DFT results

[r2SCAN] ZnGeTe2 (213) [I-42d] (remark: perhaps lowered by a distortion): γ_surf = 0.16 J m⁻²
[r2SCAN] Dy6ReO12 [P21/c] (remark: 4f moments left out; the magnetic order is undecided): magnetic moment per atom = 0.05 μB/atom
[r2SCAN+rVV10] Ag3PSe4 [I-42m]: volumetric mass density = 5.64 g/cm3, ΔE vs. competing phases = 41 meV per atom, cohesive energy (E_coh) = 3.09 eV/atom
[r2SCAN] Ti2Rh5Ga [Pbam]: incompressibility = 233 GPa
[r2SCAN+U] CaV2O4 [P2/c]: volume per atom = 12.0 Å3/atom [expt.: CaV2O4 (Pnma): volume = 10.54 Å³/atom (diffraction)]
[r2SCAN+rVV10, for the best-conducting or the mean polarisation] ZnAl2 [P4/nmm]: energy of the lowest-lying plasmon mode for the most conducting or the mean polarization = 15.29 eV
[r2SCAN] Fe3CoSi4 [P21]: enthalpy of formation = -0.33 eV/atom
[r2SCAN] LaSn6Ru3IrTe6 [R-3]: electronic part of the relative permittivity at the r²SCAN level = 22.17
[r2SCAN] Cu2BeO2 [I41/acd]: enthalpy of formation = -1.33 eV/atom
[r2SCAN] CaSiAs2 [Pna21]: enthalpy of formation = -0.70 eV/atom
[r2SCANh] Pb4La4Ti7O24 [P3]: calculated bandgap energy = 3.28 eV
[Boltzmann equation in PET-MAD, on a structure that the potential relaxed and DFT didn't, with Sn's mass set to 178.5] HfSnO4 [Cmmm], temperature: 300, grain: 20, mass of: Sn, mass: 178.5: average lattice thermal conductivity at room temperature for a grain size of 20 nm (BTE, machine-learning potential, atomic mass of one element changed) = 9.78 W/mK